First-principles data

With r2SCAN, we obtain for CaCrC (P63/mmc) a volume of 15.4 Å³ per atom.

Calculations on a (311) slab of Na<sub>2</sub>MgPb (#63) with r2SCAN yield a surface energy of 0.44 J/m².

Calculations on ScIn<sub>4</sub>N<sub>5</sub> (#36) with r2SCAN yield a formation energy of -0.45 eV per atom.

With r2SCAN+rVV10, we obtain for Al4(P2S6)3 (C2) a volume of 20.5 Å³ per atom.

Calculations on Ba2IrO5 (Pnma) with r2SCAN yield a shear modulus of 48 GPa and a Young's modulus of 123 GPa.

With r2SCAN+DMFT at 600 K with a fixed double counting, paramagnetic, we obtain for FeCo3Ni3B3 (P63mc) (double counting: fixed, bands: r2scan, kelvin: 600) a paramagnet's gap by DMFT of 0.0 eV, a paramagnet's largest lasting local moment along one axis by DMFT of 1.05 μB and a largest instantaneous local moment along one axis by DMFT of 1.97 μB.

Calculations on Hf<sub>6</sub>Ge (#140) with r2SCAN yield a calculated band gap of 0.00 eV.

Calculations on Sr<sub>3</sub>RhO<sub>5</sub> (#26) with r2SCAN yield a volume of 16.1 Å³ per atom.

With r2SCAN, we obtain for Pb<sub>2</sub>ScOsO<sub>6</sub> (#12) a largest atomic moment of 1.29 μB, a magnetisation of 0.00 T and a lead of parallel spins over the best other order of -92 meV per magnetic atom.

With a learned potential, on a structure that the potential relaxed and DFT didn't, we obtain for CrCoB4 (Pmn21) a volume by a learned potential, on a structure that it relaxed and DFT didn't of 7.51 Å³ per atom, a formation energy by a learned potential, on a structure that it relaxed and DFT didn't of -0.105 eV per atom and an energy above rivals by a learned potential, on a structure that it relaxed and DFT didn't of 209 meV per atom.

Calculations on Ga6AlAs7 (I-4m2) with HSE06, with r2SCAN's spin-orbit correction yield a calculated band gap in the cell of 1.42 eV.

Calculations on a (20-1) slab of Ba<sub>3</sub>Sr<sub>6</sub>La<sub>6</sub>Al<sub>6</sub>Re<sub>4</sub>O<sub>35</sub> (#12) with r2SCAN yield an ionization energy of 4.26 eV.

Calculations on CuAlSn<sub>2</sub> (#12) with r2SCAN yield a density of 5.57 g/cm³, an energy above competing phases of 79 meV/atom, a cohesive energy of 3.54 eV/atom and a states at Fermi level of 0.17 per eV per atom.

Calculations on La<sub>3</sub>ScO<sub>6</sub> (#148) with r2SCAN yield a calculated band gap of 4.52 eV.

With r2SCAN, we obtain for Ni<sub>5</sub>Mn<sub>4</sub>Al<sub>6</sub>Ge<sub>3</sub>O<sub>24</sub> (#8) a largest atomic moment of 3.89 μB, a magnetisation of 0.28 T and a lead of parallel spins over the best other order of -57 meV per magnetic atom.

Calculations on a (100) slab of V<sub>3</sub>MnCo<sub>4</sub> (#229) with r2SCAN+rVV10 yield a surface energy of 3.09 J/m².

With r2SCAN, we obtain for PbTi₃N (Pm3̄m, no. 221) a largest atomic moment of 0.64 μB, a magnetisation of 0.48 T, a size of the spin polarisation at Fermi level of 22 % and a lead of parallel spins over the best other order of 7 meV per magnetic atom.

With r2SCAN, we obtain for MnPdGe<sub>2</sub> (#31) a calculated band gap of 0.00 eV.

Calculations on KGaSe<sub>2</sub> (#15) with r2SCAN+rVV10 yield a volume of 29.1 Å³ per atom.

Calculations on a (211) slab of Co<sub>6</sub>PdPt (#225) with r2SCAN yield a surface energy of 2.27 J/m².

Calculations on the (112) surface of Sc3HfH8 (I4/mmm) with r2SCAN yield a work function of 3.16 eV.

Calculations on CuPO4 (Pnma) with r2SCAN+U yield a density of 3.40 g/cm³.

Calculations on Re<sub>8</sub>OsGe (#38) with a learned potential, on a structure that the potential relaxed and DFT didn't yield a volume by a learned potential, on a structure that it relaxed and DFT didn't of 14.49 Å³ per atom, a formation energy by a learned potential, on a structure that it relaxed and DFT didn't of 0.037 eV per atom and an energy above rivals by a learned potential, on a structure that it relaxed and DFT didn't of 66 meV per atom.

Calculations on trititanium pentaoxide (#2) with r2SCAN+U yield a formation energy of -3.22 eV per atom. When Ti3O5 (C2/m) is measured, the formation enthalpy is -2459 kJ/mol (298 K, Kubaschewski thermochemical tables).

Calculations on AlNbO3 (P321) with r2SCAN yield a calculated band gap of 0.99 eV.

With r2SCAN+rVV10, we obtain for Rb<sub>7</sub>Li<sub>5</sub>Cd<sub>3</sub>Mn<sub>2</sub>Fe<sub>2</sub>Se<sub>14</sub> (#8) a volume of 26.1 Å³ per atom.

Calculations on GaMoO<sub>3</sub> (#148) with HSE06 yield a formation energy of -1.79 eV per atom.

With r2SCAN, we obtain for Fe3NbO6 (Cc) a formation energy of -1.94 eV per atom.

Calculations on CuNi<sub>2</sub>S<sub>4</sub> (#227) with r2SCAN yield a volume of 15.5 Å³ per atom.

Calculations on CuInAlTe4 (I-4) with r2SCAN+rVV10 yield a density of 5.55 g/cm³, an energy above competing phases of 51 meV/atom, a cohesive energy of 3.26 eV/atom and a states at Fermi level of 0.73 per eV per atom.

Calculations on ZrReSi (#189) with r2SCAN yield a formation energy of -0.83 eV per atom.

Calculations on Cs4GeSi3 (P-43n) with r2SCAN yield a calculated band gap of 1.88 eV.